With PBE, we obtain for Zn3SSeTe [P3m1, No. 156] an a of 4.097 angstrom, a c-axis length of 10.04 angstrom, a mass density of 4.947 g/cc, an average nearest-neighbour interatomic distance of 2.456 angstrom and a min. internuclear distance of 2.346 angstrom.
With r2SCAN, we obtain for P substituting for C in HfZrC2 [R-3m] (1 in 14) a DOS near E_F (about ±0.4 eV) of 0.140 states/eV per atom.
With r2SCAN, we obtain for a N_O center in MgCr2O4 (magnesium chromite) [I4_1/amd, No. 141] (1 out of 16) a net spin magnetization integrated over the cell of 1 μB and a largest local magnetic moment (spin contribution) of 2.414 μB.
Calculations on PdSe [P63/mmc] with PBEsol yield a DOS near E_F (about ±0.4 eV) of 0.530 states/eV per atom.
With PET-OMat-S (machine-learned potential), we obtain for Ba2SiGe3 [C222_1, No. 20] an E_form of -0.46 eV atom⁻¹.
With r2SCAN, we obtain for 4H-germanium a theoretical widest DOS gap near the Fermi level E_F of 0.274 eV and a theoretical energy gap between occupied and unoccupied states of 0.274 eV.
With r2SCAN, we obtain for hexagonal close-packed zinc metal a DOS near E_F (about ±0.2 eV) of 0.179 states/eV per atom and a mean carrier speed at the Fermi energy of 14.88 10⁵ m/s.
Calculations on Ga3Al2AsSb4 [Cm] with SevenNet-0 (machine-learned potential) yield an E_form of -0.20 eV atom⁻¹.
Calculations on an IrCuAl4(11-20) slab [R-3m, No. 166] (slab thickness = 6.2 Å) with r2SCAN yield a DOS near E_F (about ±0.2 eV) of 0.490 states/eV per atom.
With PBE, we obtain for a neutral H_i center in rocksalt zirconium(III) nitride (32 atoms per supercell) a DOS near E_F (about ±0.4 eV) of 0.298 states/eV per atom.
With r²SCAN+SOC, we obtain for a S_O center in Y2BiO2 [I4/mmm, No. 139] (with 25% sulfur) a DOS near E_F (about ±0.4 eV) of 0.178 states/eV per atom.
With r2SCAN, we obtain for AgCu [P4/nmm, No. 129] a cell volume per atom of 14.4 Å3/atom.
With LDA, we obtain for Ge substituting for Si (next to 2 Mo, 6 Si and 4 Ti) in TiMoSi2 [Pmm2] (1 in 16) a substitution energy of 0.25 eV.
With PBE, we obtain for a W_Ti center in TiMoAl4 [Amm2, No. 38] (doped with 25% tungsten, biaxially strained by -1% in the ordered crystal's own (010) plane) a DOS near E_F (about ±0.4 eV) of 0.615 states/eV per atom.
With r2SCAN, we obtain for a 2D sheet of HfSn3Te4S4 a DOS near E_F (about ±0.4 eV) of 0.174 states/eV per atom.
Calculations on TiNiSi [P4/nmm, No. 129] with PBE yield a cell volume per atom of 13.5 Å3/atom. Experimentally, TiNiSi (Pnma) has a volume of 13.19 Å³/atom (diffraction).
Calculations on a neutral V_Si center (next to 2 Ni, 4 Pt and 4 Si) in PtNiSi2 [P4mm, No. 99] (32 atoms per supercell) with PBEsol yield an average outward breathing displacement of the defect's nearest neighbours of -0.046 angstrom and a maximum change in position of a host atom of 0.194 angstrom.
With SCAN, we obtain for a Ga_Tl center in TlPb [R-3m, No. 166] (with 25% gallium) a DOS near E_F (about ±0.4 eV) of 0.433 states/eV per atom.
Calculations on a sheet of Mo2S3Se [Pm] (2 layers) with SCAN (remark: doubtful) yield an EA of 4.99 eV.
With PBE, we obtain for a gamma-zirconium monohydride(101) slab [P4_2/mmc, No. 131] (slab thickness = 8.2 Å) a geometric slab thickness excluding atomic radii of 7.076 angstrom and a min. internuclear distance of 1.988 angstrom.
With HSE06, we obtain for In2GaPAs2 [P3m1, No. 156] a theoretical min. direct gap of 0.522 eV.
With PBEsol, we obtain for the (100) surface of TaW [Cmmm] (8.1 Å film) a work function φ of 3.34 eV.
With HSE06@PBE, we obtain for a (10-10) thin film of GaN (gallium mononitride) (≈14-Å-thick layer) an ionization potential (IP) of 6.55 eV.
Calculations on an Al2SeS(100) slab [Pmn2_1, No. 31] (slab thickness = 9.4 Å) with r2SCAN yield a theoretical min. direct gap of 1.525 eV.